Simulation summary

Within PBE, AlNbMo2 (Fm-3m) is found to have a total density of states (TDOS) at E_F of 0.873 states/eV per atom and an avg. Fermi velocity v_F of 4.187 10⁵ m/s. Within HSE06, beta-InSe is found to have a calculated minimum direct energy gap of 0.975 eV. In the lab, it shows a band gap of 1.34 eV (single crystal, 17 K, optical absorption edge). rock-salt SnAs (Fm-3m, #225) was studied in revTPSS, where its mean atomic volume equals 23.5 Å^3/atom. ordered Sc0.5In0.5N (C2/m, #12) (+2.25% shear strain between [001] and [010]) was studied in PBEsol, where its ε(0) equals 47.4. Al3B5N8 (Pm, #6) was studied in HSE06, where its calculated energy band gap equals 3.74 eV. zinc-blende ZnS (F-43m, #216) (-0.75% uniaxial strain along [111]) was studied in MS2, where its mean atomic volume equals 19.5 Å^3/atom. When unstrained ZnS (F-43m) is measured, the volume is 19.09 Å³/atom (diffraction). InB5As2Sb4 (P3m1) was studied in LAK (remark: doubtful: it includes the strain energy of another functional's geometry), where its formation energy equals 0.29 eV atom⁻¹. WMoS4 (P-6m2) (+1.5% biaxial strain in the (0001) plane) was studied in PBE+D3(BJ), where its electron effective mass m* equals 0.64 mₑ. Within PBEsol, a freestanding sheet of PtSe (on the lattice of PtTe) is found to have a lowest q = 0 optical phonon frequency ν_opt (minus sign if imaginary) of 102.6 cm⁻¹. linnaeite (Co3S4) (+1.5% biaxial strain in the (001) plane) was studied in MACE-MPA-0 (machine-learned potential), where its mean atomic volume equals 14.5 Å^3/atom. In experiments on unstrained Co3S4 (Fd-3m), the volume is 14.84 Å³/atom (diffraction). Within PBE, half-Heusler YPdBi is found to have a Hill-averaged shear modulus G_H of 36.87 GPa, a Hill-averaged Young's modulus of 95.58 GPa, an elastic modulus C11 of 124.0 GPa, an elastic modulus C12 of 55.30 GPa, an elastic modulus C44 of 38.66 GPa and a Poisson's ratio (Voigt–Reuss–Hill average) of 0.296. ordered ScGa0.5Al0.5O3 (P-6m2, #187) was studied in PBEsol, where its formation energy equals -3.09 eV atom⁻¹. Within rev-vdW-DF2, GeMnO3 (R-3, #148) (on the lattice of GeTiO3) is found to have a maximum local spin moment of 2.725 μB. Experimentally, unstrained GeMnO3 (orthopyroxene (enstatite type), Pbca) has an ordered moment of 4.27 μB (for Mn, 1.1 K, second Mn sublattice, neutron diffraction). Within PBE, BaSrNiSbO6 (F-43m, #216) (remark: doubtful: it includes the strain energy of another functional's geometry) is found to have a formation energy of -1.80 eV atom⁻¹. Within MACE-MPA-0 (machine-learned potential), ordered PbS0.5Se0.5 (P4/mmm, #123) is found to have a mean atomic volume of 28.8 Å^3/atom. InAgO (Cmme, #67) (at 15 GPa) was studied in revPBE, where its average DOS within approximately ±0.4 eV of the Fermi level equals 0.154 states/eV per atom. HfSi2N4 (Pm, #6) (at 10 GPa) was studied in GFN1-xTB (tight binding) (remark: doubtful), where its directionally averaged hole effective mass (harmonic mean) equals 2.710 mₑ. Within MEAM (force field), hcp Ti (+3% uniaxial strain along [11-20]) is found to have an E_strain of 5.499 meV/atom and a uniaxial stress (tension positive) of 3.309 GPa. Within r²SCAN, Ti2IrPdSi4 (Pm) (+1.5% biaxial strain in the (001) plane) is found to have a longest Si–neighbour distance in the first coordination sphere of 2.836 angstrom and a strain along the (001) plane normal of -2.126 %. Within MACE-MPA-0 (machine-learned potential), RuNbO4 (P21/c, #14) is found to have a Hill-averaged shear modulus G_H of 61.32 GPa, a Hill-averaged Young's modulus of 167.4 GPa and an energy difference ΔE with respect to the Cmmm phase of -17.17 meV/atom. ordered Si0.25Ge0.75 (C2/m, #12) was studied in HSE06 (remark: doubtful: the step to a band edge, which was taken from another method's bands, may not hold here), where its calculated energy band gap equals 0.98 eV. Within LDA, MoW (Cmmm) (on the lattice of TiW) is found to have a calculated energy band gap of 0.00 eV. monoclinic Ba2BiTaO6 was studied in MACE-MPA-0+D3(BJ) (machine-learned potential), where its mean atomic volume equals 16.0 Å^3/atom. TiRe (Cmmm) was studied in r²SCAN, where its average DOS within approximately ±0.2 eV of the Fermi level equals 0.933 states/eV per atom and its avg. Fermi velocity v_F equals 4.713 10⁵ m/s. Within PBE, nordenskiöldine (CaB2SnO6) (at 4 GPa) (remark: doubtful) is found to have a directionally averaged hole effective mass (harmonic mean) of 2.547 mₑ. Within PBE, TiN (-1% biaxial strain in the (001) plane) is found to have a mean atomic volume of 9.4 Å^3/atom. Experimentally, unstrained TiN (Fm-3m) has a volume of 9.51 Å³/atom (diffraction). Au3Sn (Pm-3m, #221) was studied in PBEsol, where its calculated density equals 15.91 g/cm³, its mean distance to the closest neighbouring atom equals 2.970 angstrom, its unit-cell edge length a equals 4.200 angstrom and its mean Sn-site bond distance (CN = 12) equals 2.970 angstrom. KTlTeCl6 (P4/nmm, #129) was studied in HSE06@PBE, where its calculated energy band gap equals 3.01 eV. ordered Zr0.5Hf0.5S2 (Pmmn, #59) was studied in LDA, where its calculated density equals 5.657 g/cm³, its mean distance to the closest neighbouring atom equals 2.511 angstrom, its unit-cell edge length a equals 4.321 angstrom, its lattice parameter b equals 4.322 angstrom, its c-axis length equals 12.51 angstrom and its mean S-site bond distance (CN = 10) equals 2.940 angstrom. ordered Sn0.5Ge0.5O (P4mm, #99) was studied in rVV10, where its electron effective mass m* equals 0.31 mₑ. Lu3Pt2PdBi3 (Imm2, #44) was studied in LAK (remark: doubtful), where its average DOS within approximately ±0.2 eV of the Fermi level equals 0.021 states/eV per atom. Within PBE, Cd2TiMnO6 (P4/mmm, #123) is found to have a maximum local spin moment of 2.629 μB.